Calculated properties

compound; symmetry; system; method; remark; result; experimental value
AgMg3; P63/mmc; (0001) surface, 9.7 Å film; PBEsol; doubtful; electronic density of states near the Fermi level (within about 0.2 eV) 0.383 states/eV per atom; -
BaPbH₆; R3̄m, rhombohedral; -; PBE+D3(BJ); doubtful; electronic density of states near the Fermi level (within about 0.2 eV) 0.019 states/eV per atom; -
HfTiGa₂As₂; C2, monoclinic; (100) face, 8.9 Å thin film; PBE; -; electronic density of states near the Fermi level (within about 0.2 eV) 0.606 states/eV per atom; -
RbFe₂Bi₂; I4/mmm, tetragonal; (101) face, 10.5 Å thin film; PBE; -; "electronic density of states near the Fermi level (within about 0.2 eV) 0.564 states/eV per atom; electron spin polarization in an energy window around EF -11.82 %; highest spin moment of any atom 2.655 μB"; -
Cu₂TlS₂; I4/mmm, tetragonal; -; r2SCAN; -; electronic density of states near the Fermi level (within about 0.2 eV) 0.526 states/eV per atom; -
anti-NiAs-type NbN; -; (101̄0) face, 7.7 Å thin film; PBEsol; -; electronic density of states near the Fermi level (within about 0.2 eV) 0.469 states/eV per atom; -
alpha-ZrSi; Pnma, orthorhombic; (100) face, 10.4 Å thin film; optB88-vdW; -; electronic density of states near the Fermi level (within about 0.2 eV) 0.592 states/eV per atom; -
RuO₂; -; film, in (100) orientation,, ~9 Å thick, outermost O replaced by Se; LDA; -; electronic density of states near the Fermi level (within about 0.2 eV) 0.623 states/eV per atom; -
C11b Cr₂Al; -; -; LDA; -; "electronic density of states near the Fermi level (within about 0.2 eV) 0.851 states/eV per atom; Fermi velocity averaged over the Fermi surface 2.766 10⁵ m/s"; -
CoCuSn2; P-3m1; (10-10) surface, 13.8 Å film; r2SCAN; -; electronic density of states near the Fermi level (within about 0.2 eV) 0.651 states/eV per atom; -
Fe₂AlB₂ MAB phase; -; -; PBEsol; -; "electronic density of states near the Fermi level (within about 0.2 eV) 0.477 states/eV per atom; electron spin polarization in an energy window around EF -12.04 %; highest spin moment of any atom 1.249 μB"; ordered moment = 1.4 μB (orthorhombic AlFe2B2 type, for Fe, neutron powder diffraction)
RuOCl₂; Immm, orthorhombic; two-dimensional (2D) nanosheet, 2-layer-thick film; LDA; -; electronic density of states near the Fermi level (within about 0.2 eV) 0.252 states/eV per atom; -
CuAlH4; Cmmm; (100) surface, 8.8 Å film; PBE+D3(BJ); -; electronic density of states near the Fermi level (within about 0.2 eV) 0.101 states/eV per atom; -
MnNi₃; -; film, in (111) orientation,, ~8 Å thick, outermost Ni replaced by Co; WC; -; "electronic density of states near the Fermi level (within about 0.2 eV) 1.224 states/eV per atom; electron spin polarization in an energy window around EF -28.61 %; highest spin moment of any atom 3.389 μB"; -
Cu₂GeSe₄; I4̄2m, tetragonal; (101) face, 9.5 Å thin film; LDA; -; electronic density of states near the Fermi level (within about 0.2 eV) 0.632 states/eV per atom; -
ZrSn₂; Fddd, orthorhombic; (010) face, 7.3 Å thin film; r2SCAN; -; electronic density of states near the Fermi level (within about 0.2 eV) 0.474 states/eV per atom; -